{"formula": "Cd3Nb", "sg": "Pm-3m", "xc": "r2SCAN", "atomic volume [Å^3/atom]": 19.5, "experiment": "volume = 18.72 Å³/atom (diffraction)"}
{"formula": "Co2ZnSi", "sg": "Cmmm", "xc": "LDA", "atomic volume [Å^3/atom]": 10.5}
{"formula": "Ag2PdHf3", "sg": "P4/mmm", "xc": "r2SCAN+D3(BJ)-ATM", "atomic volume [Å^3/atom]": 18.8}
{"formula": "TaNbC", "sg": "Fmmm", "xc": "r2SCAN+SOC", "atomic volume [Å^3/atom]": 13.0}